First-principles data

C₄H₁₂Br₆O₄Ta₂ (space group P1̄) (P = 1.5 GPa) was studied in HSE06+D3(BJ), where its cell volume per atom equals 13.2 Å3/atom. Experiment gives C4H12Br6O4Ta2 (P-1) at ambient pressure a volume of 14.38 Å³/atom (100 K, diffraction).
Within r2SCAN, ordered Si₁.₅Sn₀.₅C (space group P3m1) is found to have an a-axis length of 3.474 Å, a unit-cell edge length c of 17.52 Å, a calculated density of 4.117 g/cm3, an average distance from each atom to its closest neighbor of 2.020 Å, a d_min(C–first shell) of 1.874 Å and a maximum first-shell bond length around carbon of 2.211 Å.